Task: estimate the r2SCAN+rVV10 result for a sheet of β-InSe in P63/mmc (1 layer).
Answer: electron affinity χ 4.22 eV
Measurements on InSe (layered, R3m) find an electron affinity of 4.45 eV (few layers).

Q: What does PBEsol+DMFT give for the (010) surface of Mn2TiS4 in C2/m (4.9 Å film)?
A: The theoretical VBM–CBM gap is 0.00 eV.

Task: estimate the vdW-DF2 result for tetragonal Rb2NiCl5 in I4mm, tetragonal.
Answer: hole effective mass (harmonic mean over directions) 1.984 m0 and maximum local spin moment 0.655 Bohr magnetons

Q: What does r2SCAN give for the (1 1 0) facet of tetragonal MnFe2Co3 in P4/mmm, tetragonal (d_slab = 8.0 Å)?
A: The density of electronic states g(E) within roughly 0.2 eV on either side of the Fermi level is 0.512 states/eV per atom and the maximum local spin moment is 3.797 Bohr magnetons.

Task: estimate the HSE06 result for a (110) film of Y5RuCu4 (about 7 Å thick, with Au for the outermost Cu).
Answer: theoretical VBM–CBM gap 0.00 eV

Q: What does r2SCAN give for the (11-20) facet of rhombohedral CrB2 in R-3m, rhombohedral (d_slab = 7.2 Å)?
A: The net spin moment is 0.20 μB per atom.

Task: estimate the r2SCAN result for a Ga(Zn) center (next to 4 Ta and 8 Zn) in tetragonal TaZn3 in P4/mmm, tetragonal (substitution level 1/24).
Answer: a 2.874 angstrom, lattice constant c 7.176 angstrom, mean dopant–neighbour distance over the 12 closest atoms 2.784 angstrom and ΔV_atom/V_atom 0.363 %

Task: estimate the r2SCAN result for the (0 1 0) facet of monoclinic CuGeO3 in P2_1/c, monoclinic (d_slab = 10.1 Å) (remark: doubtful: two programs disagree under PBEsol).
Answer: theoretical VBM–CBM gap 0.99 eV
In experiments on bulk CuGeO3 (Pmma), the optical gap is 3.5 eV (roughly, at an unstated temperature, from the absorption edge).

Q: What does rev-vdW-DF2 give for the (11-20) facet of trigonal ScAl2Si2 in P-3m1, trigonal (d_slab = 10.3 Å)?
A: The density of electronic states g(E) within roughly 0.2 eV on either side of the Fermi level is 0.371 states/eV per atom.

Task: estimate the OFR2 result for tetragonal Hf2IrRhCo2Ga2 in P-4m2, tetragonal.
Answer: density of electronic states g(E) within roughly 0.4 eV on either side of the Fermi level 0.319 states/eV per atom, spin polarization P close to the Fermi level 72.76 % and maximum local spin moment 1.042 Bohr magnetons

Q: What does BEEF-vdW give for a V(Fe) (q = 0) center in hexagonal Ca3FeN3 in P6_3/m, hexagonal (28-atom cell, μi = μi(pure element)) (remark: doubtful: it includes the strain energy of another functional's geometry)?
A: The E_form is 3.44 eV.

Q: What does vdW-DF-C09 give for a Cr(V) center in cubic Cs2KVCl6 in Fm-3m, cubic (substitution level 1/4) (remark: doubtful: the average over energy may be far from the value at the Fermi level itself, and can even change the other way)?
A: The density of electronic states g(E) within roughly 0.4 eV on either side of the Fermi level is 0.313 states/eV per atom.